First-principles data

cubic BaGePt in P2<sub>1</sub>3 by r2SCAN → lattice parameter along the a axis 6.790 Å, ρ 8.593 g/cm^3, average distance from each atom to its closest neighbor 2.693 Å; vs observed: a = 6.747 Å (chiral cubic, single crystal, 300 K, x-ray diffraction)
triclinic AgAlCu<sub>2</sub>Ni<sub>12</sub> in P-1, biaxially strained by +3% in the (010) plane by HSE12 → density of states N(E) averaged over approximately E<sub>F</sub> ± 0.4 eV 0.187 states/eV per atom, spin polarization near the Fermi level 10.74 %, maximum local spin moment 0.973 Bohr magnetons
ZrRuSi in P21/m by PBEsol → V/N 15.8 A^3/atom; vs observed: ZrRuSi (P-62m): volume 15.78 Å³/atom (diffraction)
cubic Co<sub>4</sub>MoPt in F-43m by TM (remark: doubtful) → density of states N(E) averaged over approximately E<sub>F</sub> ± 0.2 eV 1.456 states/eV per atom, spin polarization near the Fermi level -57.20 %, maximum local spin moment 1.500 Bohr magnetons
monoclinic NaRbSe<sub>2</sub>Zn in C2/c, at the lattice parameters of RbNaZnS<sub>2</sub> by r2SCAN → direction-averaged hole mass m<sub>h</sub> (harmonic mean) 0.659 m_0
rhombohedral BrCsF<sub>6</sub> in R-3m, uniaxially strained by -3% along [0001] by HSE06 → calculated energy gap 5.23 eV
Y2ScFe9 in R-3m by SevenNet-0 (machine-learned potential) → wavenumber of the lowest-lying optical phonon at the Brillouin zone centre (negative if imaginary) 90.30 1/cm
triclinic C<sub>8</sub>H<sub>7</sub>BrO<sub>2</sub>Ru in P-1 by GW (G₀W₀@r2SCAN) → calculated energy gap 4.89 eV
rhombohedral FeHf<sub>2</sub>Mn<sub>3</sub> in R-3m by PBEsol → magnetization M 0.54 Bohr magnetons per atom
trigonal LiMoO<sub>4</sub>Rb in P31c, under biaxial strain of +1% in the (0001) plane, other dimensions fixed by HSE06 → calculated min. direct gap 6.259 eV, ΔE vs. the undeformed cell 0.276 meV atom⁻¹, avg. in-plane stress (+ = tension) 0.487 GPa
cubic GeLiPdSc in P-43m, under biaxial strain of -1.5% in the (111) plane, other dimensions fixed by r2SCAN → average distance from each atom to its closest neighbor 2.623 Å, shortest Ge–neighbor distance in the first coordination shell 2.450 Å, longest Ge–neighbour distance in the first coordination sphere 2.806 Å
monoclinic O<sub>2</sub>Te in C2/c by rev-vdW-DF2 → V/N 15.6 A^3/atom; vs observed: O2Te (P41212): volume 14.70 Å³/atom (diffraction)
orthorhombic Ag<sub>3</sub>Al<sub>2</sub>Cu in Amm2 by PBEsol → formation enthalpy -0.11 eV per atom
hexagonal GaNiV in P6<sub>3</sub>/mmc by HSE06 → bulk modulus K 186 GPa
TaRuFeAl in F-43m by optB88-vdW → V/N 13.9 A^3/atom
orthorhombic CuHfLiS<sub>4</sub>Zn in P222, +2% strain along the [010] axis, no transverse cell relaxation by HSE06 → calculated energy gap 2.48 eV
Sr3Bi2Se6 in R-3m, +2.4% uniaxial strain along [1-100] by r2SCAN+D3(BJ) → lattice parameter along the a axis 4.369 Å, c-axis lattice parameter 60.83 Å, ρ 5.806 g/cm^3, average distance from each atom to its closest neighbor 3.012 Å, shortest Se–neighbor distance in the first coordination shell 2.879 Å, longest Se–neighbour distance in the first coordination sphere 3.151 Å
tetragonal Al<sub>3</sub>Co<sub>3</sub>Nb<sub>2</sub> in P4mm, uniaxially strained by +0.75% along [110] by r2SCAN → density of states N(E) averaged over approximately E<sub>F</sub> ± 0.2 eV 0.675 states/eV per atom, ΔE vs. the undeformed cell 0.586 meV atom⁻¹, uniaxial normal stress (compression negative) 2.050 GPa
orthorhombic La<sub>2</sub>PPt<sub>8</sub> in Amm2 by rMS-RPBEl → calculated energy gap 0.00 eV
orthorhombic AsGa<sub>5</sub>N<sub>2</sub>P<sub>2</sub> in Imm2, uniaxially strained by -2% along [010] by evGW@r2SCAN → calculated min. direct gap 1.375 eV
trigonal As<sub>2</sub>Bi<sub>2</sub>Hf<sub>3</sub>Ta in P3m1 by r2SCAN → density of states N(E) averaged over approximately E<sub>F</sub> ± 0.2 eV 0.347 states/eV per atom, polycrystalline shear modulus in the Voigt-Reuss-Hill approximation 57.63 GPa, VRH-averaged elastic modulus E 148.7 GPa, elastic constant C<sub>11</sub> 163.8 GPa, elastic constant C<sub>12</sub> 87.21 GPa, elastic constant C<sub>13</sub> 94.20 GPa
hexagonal SeSi in P6<sub>3</sub>mc by vdW-DF → energy relative to the Cmc21 phase 461.9 meV atom⁻¹
orthorhombic HfO<sub>5</sub>Y<sub>2</sub> in Cmcm, biaxially strained by +1.2% in the (001) plane by PBEsol → V/N 15.5 A^3/atom
orthorhombic CoNi<sub>5</sub>Pt<sub>6</sub> in Cmmm by PET-OMat-S (machine-learned potential) → polycrystalline shear modulus in the Voigt-Reuss-Hill approximation 88.07 GPa, VRH-averaged elastic modulus E 231.2 GPa, polycrystalline Poisson's ratio ν (Hill average) 0.313, longitudinal wave velocity of the polycrystalline aggregate 4.523 km s⁻¹, S-wave velocity of the polycrystalline material 2.361 km s⁻¹, Debye temperature from elastic constants 331.6 K